First-principles data

* trigonal In2Ga3AlN6 [No. 156]: HSE06@PBE calculated band gap 1.6 eV
* AgSbPCl [Pm], at 1.5 GPa: PBEsol+D3(BJ) calculated band gap 0.0 eV
* In5AlP6 [P-4m2]: HSE06@PBE calculated band gap 1.4 eV
* rhombohedral W3Mo3Co7 [No. 160], constrained to the Nb3Mo3Co7 lattice: LDA calculated band gap 0.0 eV
* wurtzite indium(III) phosphide: PBE0@PBE calculated band gap 2.0 eV; vs experiment: InP (P63mc): band gap = 1.42 eV (nanostructure, 300 K, photoluminescence)
* tetragonal yttrium tantalate [No. 115]: HSE06@PBE calculated band gap 4.4 eV; vs experiment: YTaO4 (phase not stated): optical gap = 5.2 eV (luminescence excitation spectrum)
* AuNiSn2 [R3]: LDA calculated band gap 0.0 eV
* trigonal InBN2 [No. 156]: r2SCAN+rVV10 calculated band gap 1.2 eV